{"compound": "W2B", "space_group": "I4/mcm, tetragonal", "system": "+4.5% uniaxial strain along [100], other dimensions held", "measured": "unstrained W2B (I4/mcm): band gap 0 eV (a metal, no gap)", "method": "HSE06", "calculated band gap [eV]": 0.00}